ZrC [R3m], Zrᵢ[0] center, 28-atom simulation cell, C-rich chemical potentials; rev-vdW-DF2; energy of formation: 3.83 eV
NaScZn₄N₄ [P2/m], (100) face, film thickness 5.8 Å; GGA-PBEsol; computed electronic band gap: 0.84 eV
Pt₄O₄Se₃S [P3m1]; HSE06@PBE; computed electronic band gap: 0.67 eV
SnSi₇ [I-42m], Co_Si center (site 1 of 3), 1 of 28 replaced; r²SCAN; cell length a: 5.581 angstrom; cell parameter along the c axis: 11.00 angstrom; mean distance between the dopant and its 4 nearest neighbours: 2.260 angstrom; lattice volume change on a per-atom basis: -1.016 %
SiAl₂ [P-3m1], (10-10) face, film thickness 12.3 Å; PBE+D3; work function φ: 4.35 eV
NaLiTaNbO₆ [R3]; PW91 (remark: doubtful: it includes the strain energy of another functional's geometry); E_f: -2.65 eV atom⁻¹
Ga₂PAs [P3m1]; GGA-PBEsol; V/N: 21.3 Å^3/atom
Mg2SnSiN4 [I-4], (100) surface, 9.4 Å film; GGA-PBEsol; mean distance to the closest neighbouring atom: 1.865 angstrom; film thickness t from the outermost nuclear positions: 8.608 angstrom; minimum distance between any two atoms: 1.728 angstrom
1T-VTe₂, two-dimensional (2D) nanosheet, 1 monolayer; r2SCAN+rVV10; electronic density of states near the Fermi level (within about 0.2 eV): 0.609 states/eV per atom; spin polarisation in the vicinity of the Fermi level: 75.09 %; maximum local spin moment: 1.603 μ_B
rhombohedral MoS₂, two-dimensional (2D) nanosheet, 3L; LDA; computed electronic band gap: 0.92 eV
Cs₂PtH₃F₃ [Fmm2], (110) face, film thickness 12.4 Å; LDA (remark: doubtful: it includes the strain energy of another functional's geometry); surface formation energy: 0.20 J/m^2
WMoSe₄ [C2/m], W_Se[0] center (site 4 of 4), 24-atom host supercell; rev-vdW-DF2; computed largest spacing between adjacent energy levels near the Fermi level: 0.522 eV; computed ε(lowest unoccupied) − ε(highest occupied): 0.000 eV [measured: Mo0.5W0.5Se2 (monolayer, P63/mmc): optical gap 1.57 eV (monolayer, 300 K, photoluminescence)]
SeS₅ [C2]; LDA; E_f: -0.07 eV atom⁻¹
PbMgSeTe [R3m], (11-20) face, film thickness 4.3 Å; GGA-PBE; mean distance to the closest neighbouring atom: 2.698 angstrom; film thickness t from the outermost nuclear positions: 2.576 angstrom; minimum distance between any two atoms: 2.576 angstrom
Ba₂LaTaO₆ [C2/m], (010) face, film thickness 9.2 Å; SevenNet-0 (machine-learned potential); surface formation energy: 1.00 J/m^2
RhPtO₄ [Cmmm], V_Rh[0] center, 24-site supercell, all Δμ = 0 relative to the elemental phases; GGA-PBE (remark: doubtful: it includes the strain energy of another functional's geometry); energy of formation: 3.99 eV
K₄ZnP₂ [R-3m], S_P center, 1 of 8 replaced; HSE; computed largest spacing between adjacent energy levels near the Fermi level: 1.103 eV; computed ε(lowest unoccupied) − ε(highest occupied): 0.000 eV; maximum local spin moment: 0.015 μ_B
WMoGe₂Si₂ [C2/m], V_Mo[0] center, 36-site supercell, all Δμ = 0 relative to the elemental phases; r²SCAN (remark: doubtful: it includes the strain energy of another functional's geometry); energy of formation: 3.26 eV
Hf₂GaSb₃ [P-4m2], W_Hf center, dopant: W, 25%; r²SCAN; cell length a: 3.881 angstrom; cell parameter along the c axis: 8.494 angstrom; mean distance between the dopant and its 9 nearest neighbours: 2.916 angstrom; lattice volume change on a per-atom basis: -3.322 %
HfTiSi₂ [Pmc2₁], Ag_Ti center, 1 of 8 replaced; GGA-PBE; cell length a: 3.718 angstrom; length of lattice vector b: 5.153 angstrom; cell parameter along the c axis: 6.810 angstrom; mean distance between the dopant and its 7 nearest neighbours: 2.779 angstrom; lattice volume change on a per-atom basis: 1.010 %
Na₂HgO₂ [I4/mmm], (110) face, film thickness 7.4 Å; vdW-DF-cx (remark: doubtful: it includes the strain energy of another functional's geometry); surface formation energy: 0.49 J/m^2
HgSbSeS₂, two-dimensional (2D) nanosheet; PBEsol+D3 (remark: doubtful: it includes the strain energy of another functional's geometry); alloy formation energy referenced to the corresponding HgSbS₃ and HgSbSe₃ sheets: 5.045 meV per atom
orthorhombic CrB, (001) face, film thickness 5.8 Å; LDA (remark: doubtful); work function φ: 4.94 eV [measured: CrB (Cmcm): work function 3.03 eV (298 K)]
Nb₂Mo₂S₃Se₂Te₃ [Pm]; LDA; electronic density of states near the Fermi level (within about 0.4 eV): 0.437 states/eV per atom
GeSi₃C₃Sn [P3m1], (11-20) face, film thickness 5.1 Å; r²SCAN; electronic density of states near the Fermi level (within about 0.2 eV): 0.354 states/eV per atom
WGeSi [I4mm], V_Si[0] center, 27-site supercell, all Δμ = 0 relative to the elemental phases; GGA-PBEsol; energy of formation: 2.05 eV
half-Heusler ScNiSb [F-43m], neutral Sb interstitial, 24-atom cell; LDA; computed largest spacing between adjacent energy levels near the Fermi level: 0.275 eV; computed ε(lowest unoccupied) − ε(highest occupied): 0.000 eV [measured: undoped ScNiSb (F-43m): band gap 0.38 eV (Arrhenius fit of resistivity)]
ZrTi2N3 [P-3m1], Ta substituting for Zr, 1 in 4; GGA-PBEsol (remark: doubtful: it includes the strain energy of another functional's geometry); energy of substitution: 1.36 eV
Sn3PbSe4 [Pm-3m]; LDA; computed ε(lowest unoccupied) − ε(highest occupied): 0.000 eV
BiSb₃Se₂Te₄ [Cm], two-dimensional (2D) nanosheet, 2L; r2SCAN+D3(BJ) (remark: doubtful); ionization potential (IP): 4.89 eV
InAl₂Sb₃ [Imm2], (010) face, film thickness 20.2 Å; GGA-PBE; CBM depth below vacuum: 4.05 eV
Hf2S [P63/mmc], Ta substituting for Hf, 1 in 16; GGA-PBEsol (remark: doubtful: it includes the strain energy of another functional's geometry); energy of substitution: 0.83 eV